Simulation summary

1. Ag5PS4Cl2 (Amm2), uniaxially strained by +2% along [001]: PBEsol unit cell dimension a 7.251 angstrom, unit-cell edge length b 11.03 angstrom, lattice constant c 6.191 angstrom, crystallographic density D_x 5.161 g/cm³, mean NN distance 2.319 angstrom, shortest Ag nearest-neighbour distance 2.457 angstrom; vs experiment: Ag5PS4Cl2 (Amm2): a = 7.409, b = 11.143, c = 6.258 Å (diffraction, on the paper's own axes)
2. La4Y2O9 (C2/m): r2SCAN theoretical band gap 4.3 eV
3. Hg3ZnTe4 (P-4m2), (001) biaxial strain, ε = -1.2%: PET-OMAD-S (machine-learned potential) (remark: without LO-TO splitting) highest phonon wavenumber at q = 0 (without LO–TO splitting) 176 cm⁻¹
4. SbVS4 (P3m1), (0001) plane strained biaxially by -3%, remaining dimensions unchanged: PBE+D3(BJ) mean NN distance 2.470 angstrom, shortest Sb nearest-neighbour distance 2.561 angstrom, longest Sb–X distance (X = first-shell neighbor) 2.562 angstrom
5. gallium monoselenide (GaSe), two-dimensional crystal: HSE06@PBE ionization potential 6.3 eV
6. La3AlO6 (Cm): r2SCAN electron effective mass m* 0.75 m_e
7. Co4B6O13 (I-43m): PBE+U max. atomic spin moment m_s 2.700 μ_B
8. nickelous iodide (NiI2) (C2/m): r2SCANh magnetization M 0.0 Bohr magnetons per atom
9. In2GaSb2As (Imm2): r2SCAN (remark: without LO-TO splitting) highest phonon wavenumber at q = 0 (without LO–TO splitting) 223 cm⁻¹
10. MnCo (R-3m), uniaxially strained by -1% along [11-20]: PBE theoretical band gap 0.0 eV
11. InGa2AlO6 (Cm), uniaxially strained by -1% along [001]: LDA (remark: doubtful) hole eff. mass (directional harmonic avg.) 2.986 m_e
12. HgGaSn2O6 (R3): PBEsol density of states N(E) averaged over approximately E_F ± 0.2 eV 0.115 states/eV per atom
13. Ca3SiTe (P-6m2): r2SCAN+SOC mean atomic volume 30 A^3/atom
14. PtTe2 (P-3m1), at 1.5 GPa: r2SCAN+rVV10 mean atomic volume 24 A^3/atom; vs experiment: PtTe2 (P-3m1) at ambient pressure: volume = 24.43 Å³/atom (diffraction)
15. Cu2MgMn3O8 (R-3m): rSCAN max. atomic spin moment m_s 3.034 μ_B
16. cadmium tetraphosphide (CdP4) (P21/c), uniaxially strained by +1.5% along [001]: PBEsol unit cell dimension a 5.200 angstrom, unit-cell edge length b 5.101 angstrom, lattice constant c 7.715 angstrom, crystallographic density D_x 3.886 g/cm³, mean NN distance 2.274 angstrom, shortest P nearest-neighbour distance 2.187 angstrom; vs experiment: CdP4 (P21/c): a = 5.27, b = 5.19, c = 7.66 Å (X-ray diffraction, on the paper's own axes); unstrained CdP4 (monoclinic, P21/c): density = 3.9 g/cm³